- Cd₄MgS₄Te [Imm2, orthorhombic]: PBEsol formation energy from the elements -0.7 eV atom⁻¹
- CsRb₃Gd₄Te₈ [R-3m, rhombohedral]: HSE12 bulk modulus B 28 GPa
- SiO₂ [Ama2, orthorhombic], under an applied pressure of 16 GPa: r2SCAN conduction-band effective mass 0.49 m_e [measured: SiO2 (amorphous): electron mass 0.5 m_e (film, tunnelling effective mass, thermally grown thin oxide, Fowler-Nordheim tunnelling)]
- MoFeGaC [P-3m1]: PBEsol calculated E_g 0.0 eV
- GdZn₂SiGe [P4/mmm, tetragonal]: MACE-MPA-0 (machine-learned potential) average volume per atom 18 Å^3/atom
- CoRh4Ni2Cu [P4mm]: PBEsol average volume per atom 12 Å^3/atom
- SrCu4P3 [P4/mmm]: BLYP DOS near E_F (about ±0.2 eV) 0.315 states/eV per atom
- CoNi3 [P-6m2]: LDA average volume per atom 10 Å^3/atom
- ScCdGa [P-6m2, hexagonal], at the lattice parameters of ScAgGa: OFR2 DOS near E_F (about ±0.2 eV) 0.616 states/eV per atom, avg. Fermi velocity v_F 4.841 10⁵ m/s
- RuAgF₆ [P-31c, trigonal], under an applied pressure of 10 GPa: r2SCAN conduction-band effective mass 2.18 m_e
- MnCo2Al [Fm-3m], -0.75% biaxial strain in the (001) plane: PBEsol+DMFT highest long-lived on-site d-electron moment in the paramagnetic (PM) phase 3.154 μ_B, largest instantaneous d-shell magnetic moment 3.394 μ_B
- Ti₃Fe₄Sn [P4/mmm, tetragonal], at the lattice parameters of Ti₃Fe₄Ga: WC calculated E_g 0.0 eV
- C₄H₆N₄O₄ [R-3, rhombohedral], under an applied pressure of 4 GPa: r²SCAN+D3(BJ) unit-cell edge length a 22.57 Å, unit cell dimension c 5.777 Å, calculated density 2.041 g/cc, mean nearest-neighbour (NN) spacing 1.122 Å, shortest O nearest-neighbour distance 1.032 Å, largest O–ligand distance in the first coordination shell 1.258 Å [measured: C4H6N4O4 (R-3) at ambient pressure: a = 23.093, c = 6.603 Å (293 K, diffraction)]
- AcAgSeO₆ [P312, trigonal], at the lattice parameters of AcAgTeO₆: rMS-RPBEl reflectance at 589 nm 22.53 %, n at 589 nm 1.593, extinction coefficient k at 589 nm 1.225, n at 193 nm 2.065, extinction coefficient k at 193 nm 0.428
- MgCd₆S₇ [R3m, rhombohedral]: PET-OMAD-S (machine-learned potential) Hill-averaged shear modulus G_H 16.34 GPa, aggregate Young's modulus Y (VRH) 44.90 GPa, C11 82.77 GPa, C12 52.03 GPa, C13 43.21 GPa, C33 90.79 GPa
- YAu₂Ga₂ [P4/nmm, tetragonal]: LDA DOS near E_F (about ±0.2 eV) 0.484 states/eV per atom
- TeAsI [P3m1]: PET-MAD-S 1.6+D3(BJ) (machine-learned potential) C44 11.38 GPa, isotropic Poisson ratio (VRH) 0.245
- Sc6Ru4FeCo [P4/mmm], +3% uniaxial strain along [100]: PBEsol DOS near E_F (about ±0.4 eV) 0.899 states/eV per atom, electron spin polarization in an energy window around E_F -19.97 %, maximum atom-resolved spin moment 1.834 μ_B, uniaxial stress (tension positive) 5.050 GPa
- LaMoO₄ [I4₁/amd, tetragonal], at the lattice parameters of GdMoO₄: HSE06 (remark: doubtful) calculated E_g 1.3 eV
- VPbGe [P3₁12, trigonal]: MS1 DOS near E_F (about ±0.2 eV) 0.349 states/eV per atom, electron spin polarization in an energy window around E_F -39.09 %, maximum atom-resolved spin moment 1.125 μ_B
- ZnTiO3 [Pnma]: HSE06 bulk modulus B 217 GPa
- Ta₄Nb₅ [P-3m1, trigonal]: HSE12s calculated E_g 0.0 eV
- CoPd₂PtS₆ [R-3, rhombohedral]: PBEsol formation energy from the elements -0.3 eV atom⁻¹
- Pb₃ZnSe₄ [P-43m, cubic]: LMBJ conduction-band effective mass 0.36 m_e
- TaPtSe2Te2 [P-3m1]: vdW-DF-C09 DOS near E_F (about ±0.2 eV) 0.474 states/eV per atom, Hill-averaged shear modulus G_H 31.12 GPa, aggregate Young's modulus Y (VRH) 77.73 GPa, C11 137.1 GPa, C12 40.67 GPa, C13 32.84 GPa
- CsY2F7 [Cmmm]: HSE06 calculated E_g 8.8 eV
- C₁₈H₁₄N₂S₄ [P2₁/c, monoclinic]: rVV10 conduction-band effective mass 2.72 m_e
- TiNiSi₃ [Cmmm, orthorhombic]: PBEsol DOS near E_F (about ±0.2 eV) 0.287 states/eV per atom, Hill-averaged shear modulus G_H 81.31 GPa, aggregate Young's modulus Y (VRH) 207.0 GPa, isotropic Poisson ratio (VRH) 0.273, longitudinal sound speed in the polycrystalline material 7.584 km/s, isotropic aggregate V_S 4.238 km/s
- Cu2GaMnSe4 [Aem2]: HSE06 (remark: not the ground state) magnetization M 0.5 μB/atom
- MoMn₂Al₅ [I4/mmm, tetragonal]: SCAN+rVV10 magnetization M 0.6 μB/atom
- In2Al3As3Sb2 [Imm2]: PBE0 calculated minimum direct band gap 1.689 eV
- Ba₂V₂O₅ [P4/mmm, tetragonal]: HSE06 calculated E_g 0.0 eV